Computed values

Q: What does optB86b-vdW give for trigonal CdTc2O8 (cadmium pertechnetate) (P-3m1, #164)?
A: The energy of formation is -1.47 eV per atom.

Task: estimate the r²SCAN result for orthorhombic strontium scandium rhodium oxide (SrScRhO4) (Pnma, #62).
Answer: energy of formation -2.60 eV per atom

Task: estimate the HSE result for rhombohedral zirconium titanium tin oxide (Zr3TiSn4O12) (R3m, #160).
Answer: energy of formation -2.46 eV per atom

Task: estimate the r²SCAN result for rhombohedral lead molybdenum oxide (PbMo6O12) (R-3, #148).
Answer: energy of formation -1.84 eV per atom

Task: estimate the r2SCAN+rVV10 result for tetragonal beryllium indium aluminum sulfide (BeInAlS4) (I-4, #82).
Answer: energy of formation -1.04 eV per atom

Task: estimate the r²SCAN result for trigonal Y2InBi3 intermetallic (P-3m1, #164).
Answer: energy of formation -0.60 eV per atom

Q: What does GGA-PBEsol give for PmAl2Ge2 (P-3m1)?
A: The energy of formation is -0.47 eV per atom.

Task: estimate the r²SCAN result for rhombohedral hafnium beryllium carbide (Hf3Be2C4) (R-3m, #166).
Answer: energy of formation -0.79 eV per atom

Task: estimate the r²SCAN result for LaBiTe (P4/nmm).
Answer: energy of formation -1.42 eV per atom

Q: What does r²SCAN give for Sr3Nb4O8Te (P21/m)?
A: The energy of formation is -2.75 eV per atom.

Task: estimate the vdW-DF-cx result for MoTe2 (P21/m).
Answer: energy of formation -0.25 eV per atom
In the lab, it shows a formation enthalpy of -84 kJ/mol (powder, 298.15 K, quoted from O'Hare and Hope).

Task: estimate the HSEsol result for orthorhombic scandium gold antimonide (Sc2Au3Sb3) (Imm2, #44).
Answer: energy of formation -0.69 eV per atom

Task: estimate the GGA-PBEsol result for TiMoSi4 (Cccm).
Answer: energy of formation -0.56 eV per atom

Q: What does r2SCAN+U give for Cu3Ga2VO6 (Cmcm)?
A: The energy of formation is -1.67 eV per atom.

Task: estimate the r²SCAN result for monoclinic KSi2As3 (C2/c, #15).
Answer: energy of formation -0.35 eV per atom

Task: estimate the r²SCAN result for orthorhombic Zr3Co intermetallic (Pnma, #62).
Answer: energy of formation -0.12 eV per atom